First-principles data

BaPb2F5I in P4/nmm | PET-OMat-S+D3(BJ) (machine-learned potential) | volume 20.5 Å³/atom
Ca2SiGeO6 in Fm-3m | HISS | volume 9.6 Å³/atom
Ca3Cu2O4Br2 in I4/mmm | r2SCAN+D3(BJ) | volume 15.6 Å³/atom
Al4SbP3 in P-43m | DFT-HSE06 | volume 22.5 Å³/atom
Sc5Ru4In in P4/mmm | r2SCAN+SOC | volume 17.5 Å³/atom
Al3GaC3 in Pm | DFT-r2SCAN | volume 11.6 Å³/atom
Fe3Ga2 in R-3m | DFT-PBEsol | volume 12.0 Å³/atom
V6MoSi in Pm-3 | PET-OMAD-S (machine-learned potential) | volume 13.2 Å³/atom
perovskite lanthanum yttrium oxide | DFT-r2SCAN | volume 15.3 Å³/atom
LaNiAl4Ge2 in R-3m | DFT-PBEsol | volume 19.2 Å³/atom
TiTaNbMo6 in Fmm2 | DFT-r2SCAN | volume 16.1 Å³/atom
Pb4Ti2ZrSnO12 in Fmm2 | DFT-PBEsol | volume 13.3 Å³/atom
SrZnGa2 in Cmcm | DFT-PBEsol | volume 20.6 Å³/atom
Ba2RuAlO6 in Fm-3m | DFT-PBEsol (remark: not the ground state) | volume 12.1 Å³/atom
MnRe3Al2 in Amm2 | DFT-PBEsol (remark: doubtful: it relaxed to a cell whose proportions differ from the given one's by over 8%) | volume 13.5 Å³/atom
BiTe2Br4 in P-1 | r2SCAN+D3(BJ) | volume 35.5 Å³/atom
CoCu2Al2 in I4/mmm | DFT-r2SCAN | volume 13.0 Å³/atom
BaIrNiSi2 in I-4m2 | r2SCAN+rVV10 | volume 19.8 Å³/atom
NiCu2Sn4 in R-3m | DFT-PBEsol | volume 19.1 Å³/atom
In4GaAs4N in I4/m | DFT-r2SCAN | volume 20.3 Å³/atom
Mo4Cr in I4/m | DFT-r2SCAN | volume 14.8 Å³/atom
SrMg3La2 in P4/mmm | MACE-MPA-0 (machine-learned potential) | volume 32.7 Å³/atom
tetragonal silver cadmium iodide in I-42m | DFT-r2SCAN | volume 38.5 Å³/atom
Cs2AgVS4 in Fddd | PET-OMAD-S+D3(BJ) (machine-learned potential) | volume 27.5 Å³/atom; vs experimental value: volume 30.87 Å³/atom (diffraction)